Calculated properties

Compound; Symmetry; System; Method; Volume per atom [Å3/atom]; experiment
AuO2F6; P-1; at 3 GPa; r²SCAN+D3(BJ); 11.5; AuO2F6 (P-1) at ambient pressure: volume 13.06 Å³/atom (diffraction)
TiMnO4; Cmmm, no. 65; -; PBE; 10.0; -
Ti3V2N5; R-3m, no. 166; at 10 GPa; GFN1-xTB (tight binding); 8.0; -
Li2CaSiO4; I-42m; -; PBEsol; 10.2; volume 10.33 Å³/atom (diffraction)
Na2YBiSb; P4/nmm, no. 129; -; PBEsol; 28.6; -
ZrTaNb2N4; P-6m2, no. 187; -; PBEsol; 10.7; -
Hg4SeTe2S; Aem2, no. 39; -; Stillinger-Weber (force field); 29.9; -
HgGe4S5; I4/mmm, no. 139; -; PBEsol; 19.4; -
MoReS4; P-6m2; -; rev-vdW-DF2; 17.7; -
rock-salt TlBr; Fm-3m; -1.2% uniaxial strain along [001]; PET-OMAD-S (machine-learned potential); 34.9; unstrained TlBr (Pm-3m): volume 31.52 Å³/atom (diffraction)
Sr2TiNbO6; P4/mmm; -; PBE; 12.8; -
In2AsSb; P-4m2; -; PBE+D3; 32.5; -
3C-Ag; -; -; GFN1-xTB (tight binding); 18.9; volume 17.05 Å³/atom (293 K, diffraction)
alpha-V2O5; Pmmn, no. 59; -; LAK; 12.7; volume 12.91 Å³/atom (diffraction)
ZnSiP2; P3m1, no. 156; -; r2SCAN; 19.1; -
InSb; Immm, no. 71; -; PBEsol; 26.4; InSb (F-43m): volume 33.98 Å³/atom (diffraction)
LuZnAlC2; P-4m2, no. 115; -; PET-OMAD-S (machine-learned potential); 13.8; -
YScAlN3; C2/m; at 1.5 GPa; PET-OMAD-S (machine-learned potential); 11.3; -
CoNiSi2; Pmn2_1, no. 31; (001) plane strained biaxially by -1%; PBEsol; 11.5; -
InGaZnO4; R3m, no. 160; (0001) plane strained biaxially by +1.6%; PET-MAD-S 1.6 (machine-learned potential); 11.8; -
SnGeTe2; P4/mmm, no. 123; -; r2SCAN; 29.5; -
CdZnSSe; Cm, no. 8; (010) plane strained biaxially by -3%; PET-MAD-S 1.6+D3(BJ) (machine-learned potential); 22.9; -
Al2In2BiAs2Sb; Pmm2; -2% uniaxial strain along [010]; LDA; 28.1; -
Mg6WSeO12; R-3, no. 148; -; PET-OMAD-S (machine-learned potential); 10.5; -